formula & symmetry & case & functional & remark & result & experimental value \\
\hline
ZrHfI4Cl2 & C2, monoclinic & -2% biaxial strain in the (001) plane & OFR2 & doubtful & DOS within ~0.2 eV of E_F 0.437 states/eV per atom & - \\
Fe5Si & P-62m, hexagonal & +0.5% biaxial strain in the (0001) plane & BLYP & - & DOS within ~0.2 eV of E_F 1.190 states/eV per atom; DOS spin polarization near E_F -51.73 %; highest spin moment of any atom 2.395 μB & - \\
Zn3PdBa & Pm-3m, cubic & at 6 GPa & DFT-HSE06 & - & DOS within ~0.2 eV of E_F 0.343 states/eV per atom & - \\
CuPtCo2 & P4mm, tetragonal & - & DFT-PBEsol & - & DOS within ~0.2 eV of E_F 0.884 states/eV per atom; avg. Fermi velocity v_F 3.458 10⁵ m/s; DOS spin polarization near E_F -53.95 %; highest spin moment of any atom 1.702 μB; E_MAE (easy axis > 0) -0.036 meV/atom; magnetocrystalline anisotropy energy density (positive for an easy axis) -0.481 MJ/m³ & - \\
GaNi2Pt & I-4m2, tetragonal & at 10 GPa & MS2 & - & DOS within ~0.2 eV of E_F 1.245 states/eV per atom; avg. Fermi velocity v_F 2.271 10⁵ m/s & - \\
NbTa2Ti3Ge4 & Amm2, orthorhombic & -2% biaxial strain in the (001) plane & DFT-r2SCAN & - & DOS within ~0.2 eV of E_F 0.312 states/eV per atom; E_strain 13.33 meV/atom; mean biaxial stress (tension positive) -6.698 GPa & - \\
TiCuGa2 & Cmcm & on the lattice of ScCuGa2 & DFT-r2SCAN & - & DOS within ~0.2 eV of E_F 0.646 states/eV per atom; Hill-averaged shear modulus G_H 40.00 GPa; Young's modulus (Voigt–Reuss–Hill average) 103.9 GPa; Poisson's ratio (Voigt–Reuss–Hill average) 0.299; longitudinal sound velocity v_l (polycrystalline) 4.610 km/s; polycrystalline transverse sound velocity 2.469 km/s & - \\
GeSi8C & R3m, rhombohedral & on the lattice of SnSi8C & r²SCAN+SOC & - & DOS within ~0.2 eV of E_F 0.035 states/eV per atom & - \\
MoLi2F6 & P312, trigonal & -1.5% biaxial strain in the (0001) plane, other dimensions held & DFT (LDA) & - & DOS within ~0.2 eV of E_F 0.852 states/eV per atom; DOS spin polarization near E_F 100 %; highest spin moment of any atom 1.611 μB & - \\
Re7V2 & P-3m1, trigonal & - & LDA (VWN) & - & DOS within ~0.2 eV of E_F 0.844 states/eV per atom & - \\
Au4In3Sb3 & P3m1 & -2% biaxial strain in the (0001) plane & DFT-PBEsol & - & DOS within ~0.2 eV of E_F 0.373 states/eV per atom; E_strain 5.993 meV/atom; mean biaxial stress (tension positive) -1.984 GPa & - \\
CrAs & I41md, tetragonal & on the lattice of VAs & WC & - & DOS within ~0.2 eV of E_F 0.970 states/eV per atom; avg. Fermi velocity v_F 1.416 10⁵ m/s; DOS spin polarization near E_F 44.13 %; highest spin moment of any atom 1.266 μB & unstrained CrAs (MnP type, Pnma): ordered moment 1.7 μB (for Cr) \\
Co5WCr2 & Cmmm, orthorhombic & - & SOGGA & - & DOS within ~0.2 eV of E_F 1.225 states/eV per atom; DOS spin polarization near E_F 1.50 %; highest spin moment of any atom 0.195 μB & - \\
NbSTe & Imma, orthorhombic & - & DFT-r2SCAN & - & DOS within ~0.2 eV of E_F 0.433 states/eV per atom & - \\
Co2Np & Fd-3m, cubic & +2.25% biaxial strain in the (001) plane & DFT (LDA) & - & DOS within ~0.2 eV of E_F 1.963 states/eV per atom; DOS spin polarization near E_F 49.06 %; highest spin moment of any atom 1.917 μB; E_strain 8.704 meV/atom; mean biaxial stress (tension positive) 4.596 GPa & unstrained Co2Np (Fd-3m): ordered moment 0.5 μB (powder, for Np, 5 K, polarized neutron diffraction at 60 kOe) \\
VB & I41/amd & at 10 GPa & DFT-r2SCAN & - & DOS within ~0.2 eV of E_F 0.303 states/eV per atom & - \\